According to r²SCANh, nitrogen in #2 (uniaxially strained by +1.5% along [010], zero transverse strain) has a calculated E_g of 8.44 eV. In the lab, N2 (Pa-3) shows an optical gap of 8.5 eV (film, 6 K, VUV absorption).
At the rev-vdW-DF2 level, V3Se4Te2 in P3m1 (no spin) shows a DOS within ~0.4 eV of E_F of 0.891 states/eV per atom and an energy relative to the solution obtained from ferromagnetic initial spins of 44.10 meV per V atom.